Q: What does WC give for K3F2Cl (No. 164)?
A: The CBM effective mass is 0.52 m_e.

Q: What does rVV10 give for Ga6Se5S (No. 8) (remark: doubtful: it relaxed to a cell whose proportions differ from the given one's by over 8%)?
A: The CBM effective mass is 0.07 m_e.

Experiment gives CdGa2S4 (I-4) an electron mass of 0.21 m_e (single crystal, along c, 10 K, analysis of measured exciton spectra).
Task: estimate the DFT (PBEsol) result for CdGa2S4 (No. 111).
Answer: CBM effective mass 0.21 m_e

Q: What does DFT (PBEsol) give for Rb3Bi3Te2SSe3 (No. 8)?
A: The CBM effective mass is 0.16 m_e.

Task: estimate the DFT-LDA result for HfTi2SiC4 (No. 156).
Answer: CBM effective mass 0.58 m_e

Q: What does r2SCAN+D3(BJ) give for ZnTl2Se4 (No. 82)?
A: The CBM effective mass is 0.08 m_e.

Q: What does TASK give for NaAgSe (No. 216)?
A: The CBM effective mass is 0.16 m_e.

Q: What does r2SCAN meta-GGA give for KTlO2 (P-3m1)?
A: The CBM effective mass is 0.32 m_e.

Task: estimate the DFT-LDA result for Sr2CaPbTe4 (P2/m) (remark: doubtful).
Answer: CBM effective mass 0.24 m_e

Task: estimate the r2SCAN meta-GGA result for HgMgZnS2Se (No. 6).
Answer: CBM effective mass 0.13 m_e

Task: estimate the r2SCAN-L result for ordered Mg0.25Cd0.5Hg0.25Se0.25Te0.75 (No. 8).
Answer: CBM effective mass 0.09 m_e

Task: estimate the rVV10 result for P2S3 (No. 2) (remark: doubtful).
Answer: CBM effective mass 0.99 m_e

Q: What does r2SCAN meta-GGA give for Mg4BeCdTe6 (No. 8)?
A: The CBM effective mass is 0.19 m_e.

Task: estimate the DFT (PBEsol) result for ordered In0.5Ga0.5S (No. 31) (remark: doubtful: it relaxed to a cell whose proportions differ from the given one's by over 8%).
Answer: CBM effective mass 0.26 m_e

Task: estimate the DFT-LDA result for Sc5AuS8 (No. 216).
Answer: CBM effective mass 0.33 m_e

Q: What does DFT (PBEsol) give for PInO3 (No. 36)?
A: The CBM effective mass is 0.47 m_e.

Q: What does DFT-LDA give for vacancy-ordered double perovskite Cs2ZrBr6 (remark: doubtful)?
A: The CBM effective mass is 1.68 m_e.

Task: estimate the vdW-DF-cx result for MgZnGeS4 (I-4).
Answer: CBM effective mass 0.27 m_e

Task: estimate the DFT (PBEsol) result for In2S2Se (No. 109).
Answer: CBM effective mass 0.25 m_e

Task: estimate the TPSS result for Li3SO4F (No. 215).
Answer: CBM effective mass 0.66 m_e

Q: What does r2SCAN+D4 give for ordered Cd0.5Hg0.5S0.75Te0.25 (No. 7)?
A: The CBM effective mass is 0.07 m_e.

Q: What does r2SCAN+rVV10 give for Mg6SeSTe4 (No. 12) (remark: doubtful)?
A: The CBM effective mass is 0.26 m_e.

Task: estimate the optB88-vdW result for K2InF5 (No. 123).
Answer: CBM effective mass 0.66 m_e

Task: estimate the optB88-vdW result for half-Heusler NbIrGe (No. 216).
Answer: CBM effective mass 0.22 m_e

Task: estimate the DFT (PBEsol) result for ordered LiTe0.5S1.5 (No. 9) (remark: doubtful).
Answer: CBM effective mass 0.46 m_e

Task: estimate the r2SCAN+rVV10 result for GaVO4 (C2/m) (remark: doubtful).
Answer: CBM effective mass 1.86 m_e

Q: What does r2SCAN meta-GGA give for Cs2SnCl4Br2 (No. 139)?
A: The CBM effective mass is 0.53 m_e.

Task: estimate the MGGAC result for CaCdSe2 (R-3m) (remark: doubtful).
Answer: CBM effective mass 0.39 m_e

Task: estimate the r2SCAN+D3(BJ) result for SnBrI3 (No. 4) (remark: doubtful).
Answer: CBM effective mass 1.47 m_e

Task: estimate the DFT (PBEsol) result for Mg2NaInSe4 (Cm).
Answer: CBM effective mass 0.17 m_e

Q: What does WC give for ordered PbS0.75Se0.25 (No. 47) (remark: doubtful: the gap is so narrow that the bands may be inverted)?
A: The CBM effective mass is 0.14 m_e.

Q: What does r2SCAN meta-GGA give for MgBe4SSe4 (No. 119) (remark: doubtful)?
A: The CBM effective mass is 0.39 m_e.